Simulation summary

crystal	symmetry	case	experiment	functional	remark	result
Sn3CuO4	P4mm	-2% biaxial strain in the (001) plane	-	r2SCAN+rVV10	-	strain normal to the (001) plane 1.586 %
Ca4SrBaP4	C2/m	-	-	DFT-HSE06	-	calculated smallest direct gap 2.423 eV
C10H12Br2CuN4O2	P-1	at 4 GPa	-	PBEsol+SOC	-	largest spin moment on one atom 0.451 μB; largest orbital moment on one atom, in size 0.012 μB
CH6F6N3P	R-3m	-	-	DFT (LDA)	-	calculated smallest direct gap 5.360 eV
SnZnAgNaS4	I-4	+2% biaxial strain in the (100) plane	-	DD-r2SCANH	-	calculated smallest direct gap 2.362 eV
Co2B	I4/mcm	at 7.5 GPa	-	DFT-r2SCAN	-	change in volume -2.525 %
MnLaSiN	P4/nmm	spins ferromagnetic	-	DFT-r2SCAN	doubtful	formation energy -1.01 eV per atom
GaV3C	Pm-3m	-	-	DFT-r2SCAN	-	net magnetic moment 0.62 μB per atom
C7H8S	P21	-	-	optB86b-vdW	-	calculated smallest direct gap 3.486 eV
In2NAs	P3m1	-	-	DFT-r2SCAN	-	formation energy 0.11 eV per atom
AuAg4Zn4	I4/mmm	-	-	DFT-HSE06	-	formation energy -0.09 eV per atom
CH4N2Se	P4/nmm	at 2 GPa	-	HSE06+D3	-	lattice constant a 5.368 Å; lattice constant c 6.206 Å; density 2.284 g/cm³; mean distance to the nearest neighbour 1.157 Å; shortest distance from N to its first shell of neighbours 1.029 Å; longest distance from N to its first shell of neighbours 1.182 Å
Ru4Cu3Al3	Cm	+0.8% biaxial strain in the (001) plane	-	DFT-r2SCAN	-	longest distance from Ru to its first shell of neighbours 2.913 Å; strain normal to the (001) plane -1.039 %
TlSnAgS3	Cmcm	+1.6% biaxial strain in the (001) plane	-	DFT-PBEsol	-	reflectance at 589 nm 45.13 %; refractive index at 589 nm 4.538; refractive index at 193 nm 1.365; extinction coefficient at 193 nm 1.938
GeSeTe	-	two-dimensional (2D) nanosheet, -0.5% biaxial strain in its plane	-	DFT-r2SCAN	-	mean distance to the nearest neighbour 2.650 Å; height between the outermost atoms 3.269 Å; shortest distance from Te to its first shell of neighbours 2.806 Å; longest distance from Te to its first shell of neighbours 2.806 Å
CePd2Zn3	P6/mmm	on the lattice of CeFe2Zn3	-	PBEsol+SOC	-	net magnetic moment 0.00 μB per atom
MoTiCN	P4/mmm	-	-	DFT (LDA)	-	volume 9.6 Å³ per atom
Fe2Rh8Zn2SnPb3	I4/mmm	+1.6% uniaxial strain along [001]	-	DFT-HSE06	doubtful: the run may have ended in a false, metastable or unconverged electronic or spin state	net magnetic moment 0.53 μB per atom
InLaS3	Cmc21	-	-	DFT-r2SCAN	-	mean electron effective mass 0.46 electron masses
HfMo2Se6	C2/m	-	-	TASK	-	density of states within about 0.2 eV of the Fermi level 0.238 states/eV per atom
Pt4S	P-421c	-	-	DFT-PBEsol	-	density of states within about 0.4 eV of the Fermi level 0.620 states/eV per atom; highest zone-centre vibration of the computed cell 314.3 cm⁻¹
TaNaF6	R-3m	-	-	DFT-HSE06	-	density 3.913 g/cm³; mean distance to the nearest neighbour 2.055 Å; lattice constant a 5.501 Å; lattice constant c 15.44 Å; mean distance from the Na site to its 12 nearest neighbours 3.112 Å
Ti2CaO5	P-1	-	-	DFT-r2SCAN	doubtful	hole mass (harmonic mean over directions) 4.997 m_e
Al6GaInFe8	Fmmm	spins ferromagnetic	-	BEEF-vdW	-	net magnetic moment 0.35 μB per atom
Al3Fe2Mn	Cmmm	at 8 GPa	-	DFT-PBEsol	-	density of states within about 0.2 eV of the Fermi level 0.904 states/eV per atom; spin polarisation near the Fermi level -65.00 %; largest spin moment on one atom 2.143 μB; magnetocrystalline anisotropy (positive for an easy axis) -0.013 meV/atom; magnetocrystalline anisotropy per volume (positive for an easy axis) -0.187 MJ/m³; orbital moment of the most magnetic element 0.033 μB
CuRuMg2	P4/mmm	-	-	PBEsol+DMFT	-	largest lasting moment of a d shell in the paramagnet 0.160 μB; largest instantaneous moment of a d shell 1.293 μB; mass enhancement of the quasiparticles 1.235
Zn2CuCdSe4	I-42m	-	-	PET-OMat-S (machine-learned potential)	-	shear modulus (Hill average) 16.26 GPa; Young's modulus (Hill average) 44.37 GPa; elastic constant C11 66.73 GPa; elastic constant C12 47.69 GPa; elastic constant C13 47.78 GPa; elastic constant C33 69.87 GPa
YFeO3	Imma	-	-	BEEF-vdW	doubtful: it includes the strain energy of another functional's geometry	formation energy -2.39 eV per atom
B2 PdAl	Pm-3m	-	-	DFT-PBEsol	-	elastic constant C44 89.22 GPa; Poisson's ratio (Hill average) 0.354; longitudinal speed of sound in a polycrystal 5.588 km/s; transverse speed of sound in a polycrystal 2.658 km/s; elastic Debye temperature 368.5 K
Ga2Ti5N3	R-3m	at 2 GPa	-	mBEEF	-	density of states within about 0.2 eV of the Fermi level 0.498 states/eV per atom
C16H10HgN4S4	C2	-	a = 23.066, b = 5.003, c = 8.022 Å (single crystal, 105 K, single-crystal diffraction, on the paper's own axes)	HSE06+D3	-	lattice constant a 23.21 Å; lattice constant b 5.071 Å; lattice constant c 8.086 Å; density 2.164 g/cm³; mean distance to the nearest neighbour 1.258 Å; β of the conventional cell 108.8 °
SnAl2S	I-42d	-	-	DFT-PBEsol	-	lowest optical phonon at the zone centre (negative if imaginary) 61.46 cm⁻¹